DFT results

SnSi4C5 (P3m1), +4.5% uniaxial strain along [11-20], other dimensions held by HSE06@PBE -> calculated bandgap energy 1.65 eV
tetragonal Zn4Ni3Cu (I4/mmm, no. 139), (001) in-plane biaxial strain of -0.8% by r²SCAN -> lattice strain perpendicular to the (001) planes 1.232 %
Nb2TiHfO8 (Pmmm) by GGA-PBEsol -> enthalpy of formation -2.98 eV/atom
tetragonal Hf2SnCaO6 (P4/mmm, no. 123) by SevenNet-l3i5 (machine-learned potential) -> bulk modulus K 166 GPa
tetragonal ZrTiBa2O6 (P4/mmm, no. 123), +1% strain applied along the [100] axis by LAK -> average electron effective mass 0.70 m_e
brannerite-type CdV2O6 (C2/m) by revPBE -> hole effective mass m_h* harmonically averaged over directions 1.125 m_e
monoclinic PtTiS2Se2 (P2/m, no. 10) by PBE+D3(BJ) -> enthalpy of formation -0.75 eV/atom
ZrHf2S3Se3, nanosheet by HSE06@PBE -> calculated bandgap energy 1.49 eV
rhombohedral zinc silicon nitride (ZnSiN2) (R-3m, no. 166), (0001) in-plane biaxial strain of -3% by GGA-PBE -> strain energy 32.19 meV per atom, mean biaxial stress (tension positive) -20.47 GPa
orthorhombic ZnCdGe4O10 (Amm2, no. 38), (001) in-plane biaxial strain of -0.8% by HSE -> calculated lowest direct band-gap energy E_dir 3.056 eV
GeBiSbS4 (I-4m2) by GGA-PBE -> enthalpy of formation -0.19 eV/atom
CuAu-ordered AlGaN2, (001)-plane biaxial strain: +2%, cell clamped out of plane by MACE-MPA-0+D3(BJ) (machine-learned potential) (remark: without LO-TO splitting) -> ω_max(Γ) 671 cm-1
akimotoite (magnesium metasilicate) (R-3, no. 148), (0001) in-plane biaxial strain of -3% by GGA-PBE -> strain energy 28.84 meV per atom, mean biaxial stress (tension positive) -17.33 GPa
cubic NbBiK2O6 (Fm-3m, no. 225) by MACE-MPA-0 (machine-learned potential) -> Hill-averaged shear modulus G_H 84.77 GPa, Young's modulus (Voigt–Reuss–Hill average) 206.5 GPa, C11 274.6 GPa, C12 45.91 GPa, C44 69.27 GPa, VRH Poisson's ratio 0.218
CsCl-type LiAu (Pm-3m) by LAK (remark: doubtful) -> average Fermi velocity 9.646 10⁵ m/s
TiRu3O8 (P2/m), -1% biaxial strain in the (001) plane by GGA-PBE -> electronic DOS in a window of about ±0.4 eV centered on the Fermi energy 0.603 states/eV per atom
rhombohedral Zn2CdMg2O5 (R3m, no. 160), (10-10) in-plane biaxial strain of +2.25% by GGA-PBE -> atomic volume 13.4 A^3/atom
GeSi5 (I-4m2), -2.25% biaxial strain in the (001) plane by r²SCAN -> atomic volume 19.9 A^3/atom
trigonal NiPtRh2 (P3m1, no. 156) by PET-OMat-S (machine-learned potential) -> Hill-averaged shear modulus G_H 82.66 GPa, Young's modulus (Voigt–Reuss–Hill average) 221.1 GPa, C11 374.9 GPa, C12 160.7 GPa, C13 153.8 GPa, C33 354.9 GPa
tetragonal Al3Co (P4/mmm, no. 123), +2.4% strain applied along the [100] axis by r²SCAN -> electronic DOS in a window of about ±0.2 eV centered on the Fermi energy 0.438 states/eV per atom, average Fermi velocity 5.795 10⁵ m/s, strain energy 5.001 meV per atom, longitudinal stress in uniaxial tension (+) or compression (−) 4.670 GPa
3R-TaS2 (R3m), at 0.5 GPa by LDA -> atomic volume 17.9 A^3/atom [measured: TaS2 (Fmm2) at ambient pressure: volume = 35.06 Å³/atom (diffraction)]
orthorhombic InNiK2F7 (Ima2, no. 46) by PBE+U -> atomic volume 16.0 A^3/atom
monoclinic AlGa2ScN4 (Pm, no. 6) by PET-OMAD-S+D3(BJ) (machine-learned potential) -> lowest ω_opt(Γ) (< 0 if imaginary) 137.0 cm-1
Sn2HfRuO6 (P4/mmm) by HSE -> calculated bandgap energy 0.00 eV